First-principles data

DFT (PBEsol) run on rock-salt KCl [Fm-3m] (remark: without LO-TO splitting) finished: highest zone-center phonon = 141 cm⁻¹; vs expt.: highest zone-centre phonon 145.4 cm⁻¹
DFT (PBEsol) run on BiScO3 [P4mm], at 4 GPa (remark: without LO-TO splitting) finished: highest zone-center phonon = 642 cm⁻¹
DFT-LDA run on NbRu2Ag [Fm-3m] (remark: without LO-TO splitting) finished: highest zone-center phonon = 217 cm⁻¹
MACE-MPA-0 (machine-learned potential) run on RuAl2 [I4/mmm], -1% biaxial strain parallel to (001) (remark: without LO-TO splitting) finished: highest zone-center phonon = 425 cm⁻¹
PET-OMat-S (machine-learned potential) run on YbMg2Sb2 [P-3m1], +0.75% biaxial strain parallel to (0001) (remark: doubtful: it relaxed to a cell whose proportions differ from the given one's by over 8%; without LO-TO splitting) finished: highest zone-center phonon = 217 cm⁻¹
PET-MAD-S 1.6 (machine-learned potential) run on LaCuSbCl [R3m] (remark: without LO-TO splitting) finished: highest zone-center phonon = 302 cm⁻¹
DFT-LDA run on potassium hexabromostannate [Fm-3m], external pressure of 2 GPa (remark: without LO-TO splitting) finished: highest zone-center phonon = 235 cm⁻¹
vdW-DF-cx run on magnesium iodide, freestanding sheet, uniaxially strained in-plane by -0.8%, normal to a shortest lattice vector (remark: without LO-TO splitting) finished: highest zone-center phonon = 305 cm⁻¹
PET-OMAD-S (machine-learned potential) run on zinc germanium nitride [R-3m], ε_biax = +1.5% in the (10-10) plane, all other strains zero (remark: without LO-TO splitting) finished: highest zone-center phonon = 593 cm⁻¹; vs expt.: unstrained ZnGeN2 (Pna21): highest zone-centre phonon 785.9 cm⁻¹ (single crystal, polarized micro-Raman)
PET-OMat-S (machine-learned potential) run on Ti2MnSn [Fm-3m] (remark: without LO-TO splitting) finished: highest zone-center phonon = 241 cm⁻¹
DFT (PBEsol) run on LiInSe2 [Pna21], -3% biaxial strain in the (010) plane (remark: without LO-TO splitting) finished: highest zone-center phonon = 369 cm⁻¹
SevenNet-0 (machine-learned potential) run on Sn3Se2Te [P-3m1], +0.75% biaxial strain in the (0001) plane (remark: without LO-TO splitting) finished: highest zone-center phonon = 160 cm⁻¹
DFT (PBEsol) run on CdZnO2 [P-4m2], on the lattice of MgZnO2 (remark: without LO-TO splitting) finished: highest zone-center phonon = 593 cm⁻¹
WC run on CaCuSe2 [P4/mmm] (remark: without LO-TO splitting) finished: highest zone-center phonon = 265 cm⁻¹
PET-OMat-S (machine-learned potential) run on LaV2BiO6 [R32] (remark: without LO-TO splitting) finished: highest zone-center phonon = 684 cm⁻¹
r2SCAN meta-GGA run on Ga7BP8 [Pm], using the Ga7BAs8 cell parameters (remark: without LO-TO splitting) finished: highest zone-center phonon = 521 cm⁻¹
DFT-LDA run on CaCuOSe [Pmmm] (remark: without LO-TO splitting) finished: highest zone-center phonon = 444 cm⁻¹
r2SCAN meta-GGA run on potassium zinc fluoride fluoroperovskite, ε = -2.4% along [001], all other strain components zero (remark: without LO-TO splitting) finished: highest zone-center phonon = 496 cm⁻¹; vs expt.: unstrained KZnF3 (Pm-3m): highest zone-centre phonon 408.1 cm⁻¹ (single crystal, infrared reflectivity at room temperature)
MACE-MPA-0 (machine-learned potential) run on BaPbRu2O6 [Imm2] (remark: without LO-TO splitting) finished: highest zone-center phonon = 540 cm⁻¹
MACE-MPA-0 (machine-learned potential) run on GeBi2Te4, freestanding sheet, in-plane εxx = εyy = -1% (remark: without LO-TO splitting) finished: highest zone-center phonon = 193 cm⁻¹
DFT-LDA run on Mg2AsI [R3m] (remark: without LO-TO splitting) finished: highest zone-center phonon = 349 cm⁻¹
EAM (force field) run on C11b TaNi2, ε_biax = +2.25% in the (100) plane, all other strains zero (remark: without LO-TO splitting) finished: highest zone-center phonon = 230 cm⁻¹
r2SCAN meta-GGA run on SnGe2Si3N8 [Pm], -2.4% biaxial strain parallel to (010) (remark: without LO-TO splitting) finished: highest zone-center phonon = 1057 cm⁻¹
PET-OMAD-S (machine-learned potential) run on RuCuGa [I4mm] (remark: without LO-TO splitting) finished: highest zone-center phonon = 231 cm⁻¹
PET-OMat-S (machine-learned potential) run on osbornite (titanium nitride), uniaxial strain ε = +1.5% along [001] (remark: without LO-TO splitting) finished: highest zone-center phonon = 493 cm⁻¹
PET-OMAD-S (machine-learned potential) run on GeScSbSe4 [I-4m2] (remark: without LO-TO splitting) finished: highest zone-center phonon = 253 cm⁻¹
SevenNet-l3i5 (machine-learned potential) run on CrCoTe2 [P-3m1] (remark: without LO-TO splitting) finished: highest zone-center phonon = 209 cm⁻¹
DFT (PBEsol) run on lithium metaborate [P21/c], uniaxial strain ε = -0.75% along [001] (remark: without LO-TO splitting) finished: highest zone-center phonon = 1461 cm⁻¹
Stillinger-Weber (force field) run on ordered HgS0.5Te0.5 [P3m1] (remark: without LO-TO splitting) finished: highest zone-center phonon = 329 cm⁻¹
DFT-LDA run on germanium monosulfide, freestanding sheet, using the GeSe cell parameters (remark: without LO-TO splitting) finished: highest zone-center phonon = 348 cm⁻¹
optB88-vdW run on WNbS2Se2 [P3m1] (remark: without LO-TO splitting) finished: highest zone-center phonon = 391 cm⁻¹
DFT-LDA run on boron nitride [Fmm2], uniaxial strain ε = +2.4% along [100] (remark: without LO-TO splitting) finished: highest zone-center phonon = 1362 cm⁻¹; vs expt.: unstrained BN (hexagonal, AA' stacking, P63/mmc): highest zone-centre phonon 1366 cm⁻¹ (Raman spectroscopy)